DFT results

ordered SnS$_{1.25}$Se$_{0.75}$ (R3m) by LDA → effective mass of electrons 0.31 m_e
AuLuCl$_4$ (C2/m) by PBE+D3(BJ) → theoretical band gap 1.7 eV
Cd$_2$ZnSe$_3$ (P3m1), -1.5% (11$\bar{2}$0) biaxial strain by HSE06@PBE → theoretical direct gap E$_g$,dir 1.534 eV; vs lab value: unstrained Cd2ZnSe3 (alloy, P63mc): band gap 1.99 eV (295 K, photoluminescence)
AgIn (R$\bar{3}$m) by revPBE → theoretical band gap 0.0 eV
MgZrBi$_2$ (R$\bar{3}$m) by MACE-MPA-0 (machine-learned potential) → elastic modulus C$_{44}$ 26.18 GPa, ν$_{VRH}$ 0.327, longitudinal sound speed in the polycrystalline material 3.102 km/s, isotropic aggregate V$_S$ 1.573 km/s, Debye temperature from elastic wave velocities 173.9 K
zinc-blende ZnSe (F-43m) by PET-MAD-S 1.6 (machine-learned potential) → average volume per atom 23 Å³ per atom; vs lab value: volume 22.76 Å³/atom (diffraction)
MgCd$_2$ZnTe$_4$ (I$\bar{4}$), +0.5% (001) biaxial strain by PBE → strain along the (001) plane normal -0.613 %
PbSiCSn (Cm), at 1 GPa by r2SCAN → average DOS within approximately ±0.4 eV of the Fermi level 0.308 states/eV per atom
WMoC$_2$O$_2$ (Cm), uniaxially strained by +1% along [010] by PBE+D3(BJ) → average volume per atom 11 Å³ per atom
ordered Cs$_{0.5}$Rb$_{0.5}$H (R$\bar{3}$m) by PET-MAD-S 1.6 (machine-learned potential) → heat of formation -0.2 eV/atom
K$_2$Sn$_2$AsSb (P3m1) by PBE (remark: doubtful: the gap is so narrow that the bands may be inverted) → effective mass of electrons 0.60 m_e
ordered InTe$_{0.5}$S$_{0.5}$ (Fmmm), +1% (001) biaxial strain by r2SCAN → strain energy 0.966 meV per atom, mean in-plane stress σ$_∥$ (positive = tensile) 0.538 GPa